Q: What does MACE-MPA-0 (machine-learned potential) give for Se1 Te2 Y2 in P-6m2?
A: The V/N is 36.6 Å³/atom.

Task: estimate the DFT-PBE result for Co1 Pt1 Si2 in Pmc21.
Answer: electronic density of states near the Fermi level (within about 0.2 eV) 0.240 states/eV per atom

Task: estimate the PBE+U result for O4 Rb2 Tl1 V1 in P21/m.
Answer: V/N 21.6 Å³/atom

Q: What does revPBE give for Al1 Ga2 O6 Sc1 in R3 (ordering with R3 symmetry, 54% of pairs unlike) (remark: doubtful)?
A: The hole effective mass (harmonic mean over directions) is 2.215 m₀.

Task: estimate the GFN1-xTB (tight binding) result for zinc-blende GaAs in F-43m.
Answer: V/N 24.1 Å³/atom
Measurements on it find a volume of 22.59 Å³/atom (diffraction).

Q: What does DFT-PBEsol give for Ge1 Pd2 Si1 in Pmn21 (biaxial ε∥ = -2%, (010) plane)?
A: The electronic density of states near the Fermi level (within about 0.2 eV) is 0.230 states/eV per atom, the strain energy is 7.857 meV/atom and the average in-plane stress (σxx + σyy)/2 (tensile > 0) is -4.155 GPa.

Q: What does DFT (LDA) give for InCuSe in Pma2?
A: The electronic density of states near the Fermi level (within about 0.4 eV) is 0.269 states/eV per atom.

Task: estimate the DFT-PBE result for Ge1 Pb3 in P-4m2 (pressure: 3 GPa).
Answer: volume change -7.995 %

Q: What does PET-OMat-S (machine-learned potential) give for Li1 P1 S4 Zn1 in I-4 (pressure: 0.5 GPa)?
A: The V/N is 21.6 Å³/atom.
Experiment gives Li1 P1 S4 Zn1 (I-4) at ambient pressure a volume of 20.96 Å³/atom (diffraction).

Task: estimate the DFT-PBE result for O4 Ta1 V1 in Cmmm.
Answer: net magnetic moment μ 0.33 Bohr magnetons per atom

Q: What does DFT-HSE06 give for O8 Pb1 Sr1 Y4 in Amm2 (at the lattice parameters of SrPbLa4O8)?
A: The computed minimum direct band gap is 4.051 eV.

Q: What does DFT-PBEsol give for Hf1 O4 Sn1 in Pmc21 (remark: doubtful)?
A: The electron band mass is 0.58 m₀.